[MACE-MPA-0+D3(BJ) (machine-learned potential)] ScHOSe (Cmc21): cell volume per atom = 16.4 Å^3/atom
[rev-vdW-DF2] Pt4WSSe9 (P3m1): cell volume per atom = 20.9 Å^3/atom
[PET-OMat-S (machine-learned potential)] FeIr5Ta2 (Amm2): cell volume per atom = 14.7 Å^3/atom
[PBEsol] SrAu2In2 (P4/nmm): cell volume per atom = 24.4 Å^3/atom [experimental value: SrAu2In2 (Pnma): volume = 24.10 Å³/atom (273 K, diffraction)]
[HSE06+D3(BJ)] Re3TiS4Se4 (P3m1): cell volume per atom = 18.2 Å^3/atom
[vdW-DF-cx] BaLuP2O8 (P-3m1): cell volume per atom = 15.6 Å^3/atom
[PET-OMAD-S (machine-learned potential)] Au2Nb3 (I4/mmm), -1.5% uniaxial strain along [001]: cell volume per atom = 17.2 Å^3/atom [experimental value: unstrained Au2Nb3 (I4/mmm): volume = 17.34 Å³/atom (diffraction)]
[rev-vdW-DF2] AsCl3 (P21/c), at 8 GPa: cell volume per atom = 20.5 Å^3/atom
[PET-MAD-S 1.6 (machine-learned potential)] ZrV2C2 (Immm): cell volume per atom = 12.5 Å^3/atom
[PBEsol] Hg2SnZn3S6 (P1): cell volume per atom = 22.9 Å^3/atom
[PET-MAD-S 1.6 (machine-learned potential)] LaYSbBi (R3m), +1% uniaxial strain along [11-20]: cell volume per atom = 33.5 Å^3/atom
[PBEsol] CaMgW4O10 (Amm2): cell volume per atom = 12.3 Å^3/atom
[r²SCAN] GaLiNaSbS4 (P2/m): cell volume per atom = 19.4 Å^3/atom
[rVV10] MnO3Cl (Cmc21), at 6 GPa: cell volume per atom = 13.7 Å^3/atom
[r²SCAN] CdS (R3m): cell volume per atom = 25.4 Å^3/atom [experimental value: CdS (F-43m): volume = 24.81 Å³/atom (diffraction)]
[SevenNet-l3i5 (machine-learned potential)] Sn2AgPdCa (F222), F222 order: cell volume per atom = 24.2 Å^3/atom
[r²SCAN] PdScLiGe (P-43m), -0.5% biaxial strain in the (111) plane: cell volume per atom = 16.3 Å^3/atom
[MACE-MPA-0 (machine-learned potential)] Fe5Ni2 (C2/m): cell volume per atom = 11.7 Å^3/atom
[PET-MAD-S 1.6+D3(BJ) (machine-learned potential)] TeAs2 (P-3m1), at 1.5 GPa: cell volume per atom = 24.4 Å^3/atom
[EAM (force field)] ZrCu (Cm) (remark: doubtful: it relaxed to a cell whose proportions differ from the given one's by over 8%): cell volume per atom = 18.2 Å^3/atom
[PET-OMat-S (machine-learned potential)] CaVMnP2 (I-4m2): cell volume per atom = 16.8 Å^3/atom
[r²SCAN] B2 ZnO: cell volume per atom = 9.3 Å^3/atom [experimental value: ZnO (P63mc): volume = 11.80 Å³/atom (diffraction)]
[r²SCAN] ordered Hf0.25Zr0.5Ti0.25N (Fmmm): cell volume per atom = 11.4 Å^3/atom
[r²SCAN] ordered In4.5Ga0.5Pb (P4/mmm), +0.5% biaxial strain in the (010) plane: cell volume per atom = 27.0 Å^3/atom